Calculated properties

1. B2 YRh [Pm-3m]: PBEsol Hill-averaged shear modulus G$_H$ 37.77 GPa, Hill-averaged Young's modulus 102.7 GPa, elastic stiffness coefficient c$_{11}$ 167.1 GPa, elastic stiffness coefficient c$_{12}$ 98.95 GPa, elastic stiffness coefficient c$_{44}$ 40.43 GPa, ν$_{VRH}$ 0.359
2. cubic ordered CdTe$_{0.75}$S$_{0.25}$ [P-43m]: PBEsol Hill-averaged shear modulus G$_H$ 14.60 GPa, Hill-averaged Young's modulus 39.60 GPa, highest Gamma-point phonon wavenumber of the calculated cell 239.5 cm⁻¹, alloy formation enthalpy from the F-43m parent compounds CdTe and CdS 25.75 meV per atom, ν$_{VRH}$ 0.356, polycrystalline longitudinal sound velocity 3.393 km s⁻¹
3. cubic caesium iodide [Fm-3m]: PBEsol Hill-averaged shear modulus G$_H$ 4.44 GPa, Hill-averaged Young's modulus 11.61 GPa, elastic stiffness coefficient c$_{11}$ 24.94 GPa, elastic stiffness coefficient c$_{12}$ 2.63 GPa, elastic stiffness coefficient c$_{44}$ 2.12 GPa [expt.: CsI (cubic, Pm-3m): shear modulus 7.1 GPa (polycrystal, 293 K), Young's modulus 18 GPa (polycrystal, 293 K)]
4. tetragonal gallium aluminum arsenide GaAl$_2$As$_3$ [I-4m2]: PBEsol Hill-averaged shear modulus G$_H$ 40.58 GPa, Hill-averaged Young's modulus 102.3 GPa, ν$_{VRH}$ 0.261, theoretical Vickers hardness (H$_v$, empirical model) 6.128 GPa, polycrystalline longitudinal sound velocity 5.453 km s⁻¹
5. zinc-blende GeC [F-43m]: PET-OMAD-S (machine-learned potential) Hill-averaged shear modulus G$_H$ 141.6 GPa, Hill-averaged Young's modulus 335.4 GPa, highest Gamma-point phonon wavenumber of the calculated cell 743.5 cm⁻¹, mixing enthalpy (reference states: Ge and C, both in space group Fd-3m) 362.2 meV per atom, ν$_{VRH}$ 0.185, polycrystalline longitudinal sound velocity 7.869 km s⁻¹
6. In [I4/mmm], at 2 GPa: PET-OMAD-S (machine-learned potential) Hill-averaged shear modulus G$_H$ 6.42 GPa, Hill-averaged Young's modulus 18.50 GPa, elastic stiffness coefficient c$_{11}$ 74.14 GPa, elastic stiffness coefficient c$_{12}$ 32.83 GPa, elastic stiffness coefficient c$_{13}$ 51.91 GPa, elastic stiffness coefficient c$_{33}$ 53.41 GPa [expt.: In (A6 (tetragonal), I4/mmm) at ambient pressure: shear modulus 3.63 GPa; In (I4/mmm) at ambient pressure: C11 44.5 GPa (single crystal, 293 K), C12 39.5 GPa (single crystal, 293 K), C33 44.4 GPa (single crystal, 293 K); In (tetragonal, I4/mmm) at ambient pressure: Young's modulus 10.5 GPa, C13 40.51 GPa]
7. gold, P = 1.5 GPa: PET-OMAD-S (machine-learned potential) Hill-averaged shear modulus G$_H$ 19.21 GPa, Hill-averaged Young's modulus 55.53 GPa, elastic stiffness coefficient c$_{11}$ 185.2 GPa, elastic stiffness coefficient c$_{12}$ 159.7 GPa, elastic stiffness coefficient c$_{44}$ 25.24 GPa, ν$_{VRH}$ 0.445 [expt.: Au (Fm-3m) at ambient pressure: shear modulus 28.5 GPa (polycrystal, hard drawn), Young's modulus 80 GPa, C11 192.44 GPa (single crystal, 296.5 K), C12 157 GPa (single crystal, 298 K, adiabatic), C44 41.5 GPa (single crystal); Au (fcc, Fm-3m) at ambient pressure: Poisson's ratio 0.42 (as drawn)]
8. cubic boron nitride [F-43m]: PET-OMAD-S (machine-learned potential) Hill-averaged shear modulus G$_H$ 337.3 GPa, Hill-averaged Young's modulus 772.9 GPa, elastic stiffness coefficient c$_{11}$ 708.0 GPa, elastic stiffness coefficient c$_{12}$ 191.6 GPa, elastic stiffness coefficient c$_{44}$ 403.3 GPa, ν$_{VRH}$ 0.146 [expt.: shear modulus 405 GPa (cubic (c-BN)), Young's modulus 850 GPa (cubic, polycrystal, bulk, 100 nm indent depth, nanoindentation), C11 820 GPa (cubic, 298 K), C12 190 GPa, C44 480 GPa (cubic), Poisson's ratio 0.15 (cubic)]
9. cubic intermetallic TaWMo$_2$ [Fm-3m]: PET-OMAD-S (machine-learned potential) Hill-averaged shear modulus G$_H$ 93.85 GPa, Hill-averaged Young's modulus 250.5 GPa, elastic stiffness coefficient c$_{11}$ 412.8 GPa, elastic stiffness coefficient c$_{12}$ 172.6 GPa, elastic stiffness coefficient c$_{44}$ 79.52 GPa, ν$_{VRH}$ 0.335
10. trigonal HfSiC$_2$ [P3m1]: MACE-MPA-0 (machine-learned potential) (remark: doubtful: it relaxed to a cell whose proportions differ from the given one's by over 8%) Hill-averaged shear modulus G$_H$ 51.37 GPa, Hill-averaged Young's modulus 139.3 GPa, elastic stiffness coefficient c$_{11}$ 260.9 GPa, elastic stiffness coefficient c$_{12}$ 154.6 GPa, elastic stiffness coefficient c$_{13}$ 118.8 GPa, elastic stiffness coefficient c$_{33}$ 186.6 GPa
11. β-mercury(II) sulfide: PET-OMAD-S (machine-learned potential) Hill-averaged shear modulus G$_H$ 14.14 GPa, Hill-averaged Young's modulus 39.27 GPa, elastic stiffness coefficient c$_{11}$ 67.61 GPa, elastic stiffness coefficient c$_{12}$ 53.82 GPa, elastic stiffness coefficient c$_{44}$ 22.79 GPa, highest Gamma-point phonon wavenumber of the calculated cell 269.2 cm⁻¹ [expt.: C11 81.3 GPa (β, 300 K), C12 62.2 GPa (β, 300 K), C44 26.4 GPa (cubic)]
12. trigonal WTa$_2$CN$_2$ [P3m1]: SevenNet-0 (machine-learned potential) Hill-averaged shear modulus G$_H$ 110.0 GPa, Hill-averaged Young's modulus 288.1 GPa, elastic stiffness coefficient c$_{11}$ 399.4 GPa, elastic stiffness coefficient c$_{12}$ 159.7 GPa, elastic stiffness coefficient c$_{13}$ 155.6 GPa, elastic stiffness coefficient c$_{33}$ 546.2 GPa
13. rocksalt potassium hydride: LDA Hill-averaged shear modulus G$_H$ 12.62 GPa, Hill-averaged Young's modulus 30.54 GPa, elastic stiffness coefficient c$_{11}$ 39.91 GPa, elastic stiffness coefficient c$_{12}$ 6.37 GPa, elastic stiffness coefficient c$_{44}$ 10.42 GPa, highest Gamma-point phonon wavenumber of the calculated cell 685.7 cm⁻¹
14. trigonal potassium platinum carbide K$_2$PtC$_2$ [P-3m1]: PET-OMAD-S (machine-learned potential) Hill-averaged shear modulus G$_H$ 19.39 GPa, Hill-averaged Young's modulus 50.52 GPa, elastic stiffness coefficient c$_{11}$ 41.26 GPa, elastic stiffness coefficient c$_{12}$ 19.37 GPa, elastic stiffness coefficient c$_{13}$ 9.22 GPa, elastic stiffness coefficient c$_{33}$ 348.5 GPa
15. orthorhombic cadmium magnesium sulfide Cd$_2$MgS$_3$ [Imm2]: PET-OMAD-S (machine-learned potential) Hill-averaged shear modulus G$_H$ 16.61 GPa, Hill-averaged Young's modulus 45.50 GPa, ν$_{VRH}$ 0.369, polycrystalline longitudinal sound velocity 4.486 km s⁻¹, isotropic aggregate V$_S$ 2.041 km s⁻¹, elastic Debye temperature θ$_D$ 237.6 K
16. tetragonal ordered In$_{0.5}$Ga$_{0.5}$P [P4/mmm]: MACE-MPA-0 (machine-learned potential) Hill-averaged shear modulus G$_H$ 42.14 GPa, Hill-averaged Young's modulus 108.5 GPa, elastic stiffness coefficient c$_{11}$ 138.1 GPa, elastic stiffness coefficient c$_{12}$ 74.00 GPa, elastic stiffness coefficient c$_{13}$ 42.87 GPa, elastic stiffness coefficient c$_{33}$ 169.5 GPa
17. cubic B$_4$As$_3$N [P-43m]: PBEsol Hill-averaged shear modulus G$_H$ 148.2 GPa, Hill-averaged Young's modulus 344.2 GPa, highest Gamma-point phonon wavenumber of the calculated cell 808.7 cm⁻¹, alloy formation enthalpy from the F-43m parent compounds BN and BAs 446.6 meV per atom, ν$_{VRH}$ 0.161, theoretical Vickers hardness (H$_v$, empirical model) 22.38 GPa
18. tetragonal hafnium silicon selenide [P4/nmm]: PET-OMAD-S (machine-learned potential) Hill-averaged shear modulus G$_H$ 74.97 GPa, Hill-averaged Young's modulus 184.8 GPa, elastic stiffness coefficient c$_{11}$ 212.3 GPa, elastic stiffness coefficient c$_{12}$ 84.12 GPa, elastic stiffness coefficient c$_{13}$ 77.95 GPa, elastic stiffness coefficient c$_{33}$ 148.2 GPa
19. hawleyite (cadmium(II) sulfide): PBEsol Hill-averaged shear modulus G$_H$ 17.51 GPa, Hill-averaged Young's modulus 47.97 GPa, elastic stiffness coefficient c$_{11}$ 74.23 GPa, elastic stiffness coefficient c$_{12}$ 54.92 GPa, elastic stiffness coefficient c$_{44}$ 26.07 GPa, highest Gamma-point phonon wavenumber of the calculated cell 284.8 cm⁻¹ [expt.: CdS (P63mc): Young's modulus 42 GPa; CdS (hexagonal, P63mc): shear modulus 15 GPa (polycrystal, 293 K)]
20. rock-salt PbTe [Fm-3m]: PBEsol Hill-averaged shear modulus G$_H$ 27.32 GPa, Hill-averaged Young's modulus 68.18 GPa, elastic stiffness coefficient c$_{11}$ 126.5 GPa, elastic stiffness coefficient c$_{12}$ 4.31 GPa, elastic stiffness coefficient c$_{44}$ 14.85 GPa [expt.: shear modulus 21.1 GPa (rock salt, ultrasonic sound velocity), Young's modulus 56 GPa (cubic, 293 K, polycrystal average from single-crystal data), C11 107.2 GPa (altaite, 298 K), C12 7.7 GPa (300 K), C44 13.4 GPa (NaCl structure, single crystal, 298 K, ultrasonic)]
21. rhombohedral ordered Sc$_{0.5}$Ga$_{0.5}$N [R-3m]: PBEsol Hill-averaged shear modulus G$_H$ 103.9 GPa, Hill-averaged Young's modulus 269.2 GPa, elastic stiffness coefficient c$_{11}$ 426.9 GPa, elastic stiffness coefficient c$_{12}$ 138.2 GPa, elastic stiffness coefficient c$_{13}$ 103.8 GPa
22. TiTaCu2 [Pmmm]: PET-OMat-S (machine-learned potential) Hill-averaged shear modulus G$_H$ 39.60 GPa, Hill-averaged Young's modulus 108.5 GPa, ν$_{VRH}$ 0.371, polycrystalline longitudinal sound velocity 4.375 km s⁻¹, isotropic aggregate V$_S$ 1.984 km s⁻¹, elastic Debye temperature θ$_D$ 271.9 K
23. tetragonal ordered GaSb$_{0.5}$P$_{0.5}$ [P-4m2]: PET-OMAD-S (machine-learned potential) Hill-averaged shear modulus G$_H$ 34.32 GPa, Hill-averaged Young's modulus 86.70 GPa, highest Gamma-point phonon wavenumber of the calculated cell 320.0 cm⁻¹, alloy formation enthalpy from the F-43m parent compounds GaSb and GaP 59.67 meV per atom, ν$_{VRH}$ 0.263, polycrystalline longitudinal sound velocity 4.597 km s⁻¹
24. AlInP2 [P-4m2]: PET-OMAD-S (machine-learned potential) Hill-averaged shear modulus G$_H$ 34.01 GPa, Hill-averaged Young's modulus 88.40 GPa, highest Gamma-point phonon wavenumber of the calculated cell 408.5 cm⁻¹, alloy formation enthalpy from the F-43m parent compounds InP and AlP 11.95 meV per atom, ν$_{VRH}$ 0.299, polycrystalline longitudinal sound velocity 5.655 km s⁻¹
25. BaAuSb [P63/mmc]: PET-OMAD-S (machine-learned potential) Hill-averaged shear modulus G$_H$ 27.41 GPa, Hill-averaged Young's modulus 69.25 GPa, elastic stiffness coefficient c$_{11}$ 112.0 GPa, elastic stiffness coefficient c$_{12}$ 44.33 GPa, elastic stiffness coefficient c$_{13}$ 26.40 GPa, elastic stiffness coefficient c$_{33}$ 55.06 GPa
26. CdZnS2 [P3m1]: PBEsol Hill-averaged shear modulus G$_H$ 23.34 GPa, Hill-averaged Young's modulus 62.73 GPa, elastic stiffness coefficient c$_{11}$ 95.70 GPa, elastic stiffness coefficient c$_{12}$ 51.41 GPa, elastic stiffness coefficient c$_{13}$ 46.24 GPa
27. orthorhombic strontium dichloride [Pnnm]: PET-OMAD-S (machine-learned potential) Hill-averaged shear modulus G$_H$ 9.42 GPa, Hill-averaged Young's modulus 25.53 GPa, ν$_{VRH}$ 0.355, polycrystalline longitudinal sound velocity 3.939 km s⁻¹, isotropic aggregate V$_S$ 1.868 km s⁻¹, elastic Debye temperature θ$_D$ 196.1 K [expt.: SrCl2 (fluorite, Fm-3m): shear modulus 14.41 GPa (single crystal, 298 K, isotropic Hill average from single-crystal elastic constants, Brillouin scattering), Poisson's ratio 0.328 (300 K, Hill average from single-crystal constants, resonance), longitudinal speed of sound 4.284 km/s (single crystal, 298 K, isotropic Hill average from single-crystal elastic constants, Brillouin scattering), transverse speed of sound 2.173 km/s (298 K, isotropic Hill average from single-crystal constants, Brillouin scattering elastic constants), Debye temperature 236.7 K (single crystal, 298 K, from elastic constants, isotropic Hill average from single-crystal elastic constants, Brillouin scattering)]
28. cubic intermetallic LiMgAgSn [F-43m]: PET-OMAD-S (machine-learned potential) Hill-averaged shear modulus G$_H$ 13.44 GPa, Hill-averaged Young's modulus 37.33 GPa, elastic stiffness coefficient c$_{11}$ 56.63 GPa, elastic stiffness coefficient c$_{12}$ 55.37 GPa, elastic stiffness coefficient c$_{44}$ 41.82 GPa, ν$_{VRH}$ 0.389
29. tetragonal lanthanum nickel silicide LaNi$_2$Si$_2$ [I4/mmm]: PET-OMAD-S (machine-learned potential) Hill-averaged shear modulus G$_H$ 58.04 GPa, Hill-averaged Young's modulus 149.6 GPa, elastic stiffness coefficient c$_{11}$ 205.2 GPa, elastic stiffness coefficient c$_{12}$ 74.71 GPa, elastic stiffness coefficient c$_{13}$ 89.69 GPa, elastic stiffness coefficient c$_{33}$ 150.6 GPa
30. Pb [Fm-3m], at 4 GPa: PET-OMAD-S (machine-learned potential) Hill-averaged shear modulus G$_H$ 11.47 GPa, Hill-averaged Young's modulus 32.37 GPa, elastic stiffness coefficient c$_{11}$ 67.08 GPa, elastic stiffness coefficient c$_{12}$ 57.25 GPa, elastic stiffness coefficient c$_{44}$ 19.99 GPa, ν$_{VRH}$ 0.411 [expt.: Pb (Fm-3m) at ambient pressure: shear modulus 5.4 GPa, Young's modulus 16 GPa (thin rod), C44 15 GPa (single crystal, 298 K), Poisson's ratio 0.43 (298 K); Pb (fcc, Fm-3m) at ambient pressure: C11 48.8 GPa (300 K), C12 40.9 GPa (single crystal, 298 K)]
31. α-MgH2 [P42/mnm]: PBEsol Hill-averaged shear modulus G$_H$ 32.64 GPa, Hill-averaged Young's modulus 80.86 GPa, elastic stiffness coefficient c$_{11}$ 68.61 GPa, elastic stiffness coefficient c$_{12}$ 41.10 GPa, elastic stiffness coefficient c$_{13}$ 31.13 GPa
32. cubic potassium fluoride [Fm-3m]: PBEsol Hill-averaged shear modulus G$_H$ 18.23 GPa, Hill-averaged Young's modulus 46.37 GPa, elastic stiffness coefficient c$_{11}$ 71.61 GPa, elastic stiffness coefficient c$_{12}$ 14.94 GPa, elastic stiffness coefficient c$_{44}$ 13.47 GPa, ν$_{VRH}$ 0.272 [expt.: shear modulus 16.88 GPa (rock salt, 298 K, Hill average of single-crystal constants, ultrasonic pulse), Young's modulus 41 GPa, C11 65.6 GPa (single crystal, 300 K), C12 14.27 GPa (single crystal, 298 K), C44 12.5 GPa (single crystal, 300 K), Poisson's ratio 0.28]